Calculated properties

With r2SCANh, we obtain for CuScS2 (space group Pnma) a computed E_gap of 2.10 eV. In experiments on CuScS2 (P3m1), the band gap is 1.8 eV (optical absorption).